Calculated properties

orthorhombic TiRu₂Al₅ (#47) by HSE12s → calculated band gap 0.00 eV
hexagonal Ba₄Ta₂O₉ (#176), ε_[11̄00] = -1.2%, uniaxial by HSE06 → length of lattice vector a 6.044 Å, lattice parameter c 16.57 Å, ρ 6.631 g cm⁻³, average nearest-neighbor distance 2.143 Å, shortest bond length from Ta to its first coordination sphere 1.888 Å, largest Ta–ligand distance in the first coordination shell 1.891 Å; vs expt.: unstrained Ba4Ta2O9 (P63/m): a = 6.189, c = 16.128 Å (diffraction)
MoMnFeZn (F-43m) by PBEsol → volume 12.2 Å^3/atom
cubic RuZn₇ (#225), ε_[001] = +2%, uniaxial by PBEsol (remark: doubtful) → E_strain 2.017 meV/atom
SiSb (R3m) by r2SCAN+D3(BJ) → volume 28.2 Å^3/atom
TiMnFePt (F-43m), +0.75% biaxial strain in the (001) plane by PBEsol → orbital part of the moment on the most strongly magnetic element 0.026 μ_B, E_strain 0.613 meV/atom, mean in-plane stress σ∥ (positive = tensile) 1.167 GPa
monoclinic SrBi₂O₄ (#12), P = 3 GPa by rev-vdW-DF2 (remark: doubtful) → hole effective mass mh* harmonically averaged over directions 1.571 mₑ
orthorhombic Zr₂WGe₆ (#21) by PET-OMat-S (machine-learned potential) → volume 17.3 Å^3/atom